{"formula": "EuCdGeS4", "sg": "Ama2", "xc": "rVV10", "a-axis lattice constant [Å]": 10.192, "unit cell dimension b [Å]": 10.137, "c-axis lattice parameter [Å]": 6.540}
{"formula": "cristobalite-like BPO4", "xc": "BLYP", "a-axis lattice constant [Å]": 4.491, "c-axis lattice parameter [Å]": 6.741, "lab value": "a = 4.334 Å (high-cristobalite type)"}
{"formula": "Nb4AlC3 MAX phase", "xc": "r²SCAN0", "a-axis lattice constant [Å]": 3.126, "c-axis lattice parameter [Å]": 24.109, "lab value": "a = 3.12, c = 24.12 Å (MAX phase)"}
{"formula": "beta-FeB", "sg": "Pnma", "xc": "r²SCAN0", "a-axis lattice constant [Å]": 5.634, "unit cell dimension b [Å]": 2.962, "c-axis lattice parameter [Å]": 4.276, "lab value": "a = 5.501, b = 2.948, c = 4.06 Å (powder X-ray diffraction, on the paper's own axes)"}
{"formula": "Zn2MoO4(SeO3)", "sg": "P21", "xc": "revPBE", "remark": "it relaxed far from the starting structure", "a-axis lattice constant [Å]": 5.440, "unit cell dimension b [Å]": 9.552, "c-axis lattice parameter [Å]": 7.943, "angle between the a and c axes [deg]": 86.31}
{"formula": "RbCu2VS4", "sg": "Ama2", "xc": "RPBE", "a-axis lattice constant [Å]": 7.752, "unit cell dimension b [Å]": 19.430, "c-axis lattice parameter [Å]": 5.517, "lab value": "a = 7.382, b = 18.187, c = 5.413 Å (293 K, diffraction, on the paper's own axes)"}
{"formula": "2H-WSe2", "sg": "P63/mmc", "xc": "rev-vdW-DF2", "a-axis lattice constant [Å]": 3.301, "c-axis lattice parameter [Å]": 13.098, "lab value": "a = 3.286 Å (2H)"}
{"formula": "ZnIn2Te4", "sg": "I-4", "xc": "vdW-DF-cx", "a-axis lattice constant [Å]": 6.136, "c-axis lattice parameter [Å]": 12.269, "lab value": "a = 6.122, c = 12.24 Å (defect chalcopyrite, 298 K)"}
{"formula": "Heusler Pd2HfAl", "sg": "Fm-3m", "xc": "PBEsol", "a-axis lattice constant [Å]": 6.355, "lab value": "a = 6.37 Å (L2_1, polycrystal, powder XRD Rietveld)"}
{"formula": "B2 NiAl", "sg": "Pm-3m", "xc": "optB88-vdW", "a-axis lattice constant [Å]": 2.887, "lab value": "a = 2.89 Å (β, cP2)"}
{"formula": "alpha-CuInSe2", "xc": "r2SCAN", "a-axis lattice constant [Å]": 5.800, "c-axis lattice parameter [Å]": 11.665, "lab value": "a = 5.784, c = 11.627 Å (powder)"}
{"formula": "rutile ZnF2", "sg": "P42/mnm", "xc": "HSEsol", "a-axis lattice constant [Å]": 4.677, "c-axis lattice parameter [Å]": 3.107, "lab value": "a = 4.715, c = 3.131 Å"}
{"formula": "sulvanite Cu3VS4", "xc": "r2SCAN", "a-axis lattice constant [Å]": 5.386, "lab value": "a = 5.38 Å (H2_4, diffraction)"}
{"formula": "CoSb3", "sg": "Im-3", "xc": "r2SCAN", "a-axis lattice constant [Å]": 9.061, "lab value": "a = 9.037 Å (skutterudite, 298 K)"}
{"formula": "Ca(OH)2", "sg": "P-3m1", "xc": "HSE06", "a-axis lattice constant [Å]": 3.599, "c-axis lattice parameter [Å]": 4.988, "lab value": "a = 3.593, c = 4.909 Å (portlandite (CdI2 type), 299 K, X-ray diffraction)"}
{"formula": "half-Heusler ZrCoSb", "xc": "LDA", "a-axis lattice constant [Å]": 5.974, "lab value": "a = 6.074 Å (300 K, powder XRD)"}
{"formula": "B1 CaSe", "xc": "HSE06", "a-axis lattice constant [Å]": 5.946, "lab value": "a = 5.91 Å (rocksalt)"}
{"formula": "RhGa3", "sg": "P42/mnm", "xc": "r²SCAN0", "a-axis lattice constant [Å]": 6.449, "c-axis lattice parameter [Å]": 6.498, "lab value": "a = 6.481, c = 6.527 Å (powder XRD)"}
{"formula": "alpha-CoI2", "sg": "P-3m1", "xc": "revPBE", "remark": "it relaxed far from the starting structure", "a-axis lattice constant [Å]": 4.103, "c-axis lattice parameter [Å]": 9.248, "lab value": "a = 3.96, c = 6.65 Å (CdI2 type)"}
{"formula": "Tl2BiP2S7", "sg": "C2/c", "xc": "HSE06+D3", "remark": "D3 may have made this false", "a-axis lattice constant [Å]": 22.757, "unit cell dimension b [Å]": 6.644, "c-axis lattice parameter [Å]": 18.588, "angle between the a and c axes [deg]": 121.73}
{"formula": "WCl4", "sg": "C2/m", "xc": "r²SCAN+D4", "a-axis lattice constant [Å]": 11.879, "unit cell dimension b [Å]": 6.446, "c-axis lattice parameter [Å]": 8.147, "angle between the a and c axes [deg]": 131.09, "lab value": "a = 11.782, b = 6.475, c = 8.062 Å (single crystal, single-crystal X-ray diffraction, on the paper's own axes)"}
{"formula": "alpha-P4S3", "sg": "Pnma", "xc": "PBE0", "remark": "it relaxed far from the starting structure", "a-axis lattice constant [Å]": 11.159, "unit cell dimension b [Å]": 10.136, "c-axis lattice parameter [Å]": 16.290, "lab value": "a = 10.456, b = 9.548, c = 13.625 Å (diffraction, on the paper's own axes)"}
{"formula": "scacchite (MnCl2)", "sg": "R-3m", "xc": "PBE", "a-axis lattice constant [Å]": 3.700, "c-axis lattice parameter [Å]": 20.058, "lab value": "a = 3.711, c = 17.59 Å (scacchite, 298 K, X-ray diffraction)"}
{"formula": "PbTaSe2", "sg": "P-6m2", "xc": "r2SCAN", "a-axis lattice constant [Å]": 3.468, "c-axis lattice parameter [Å]": 9.415, "lab value": "a = 3.44, c = 9.35 Å (diffraction)"}